Formula  Symmetry  measured  Method  Cell volume per atom [Å³/atom]
cubic inverse perovskite Ca3GeO  -  volume 21.14 Å³/atom (diffraction)  PBEsol  20.5
Ba2SrAg  R3m  -  r2SCAN+D3(BJ)-ATM  51.6
SnCSi8  Cm  -  PBEsol  18.7
ZrNbAlC  P-6m2  -  SevenNet-l3i5 (machine-learned potential)  16.0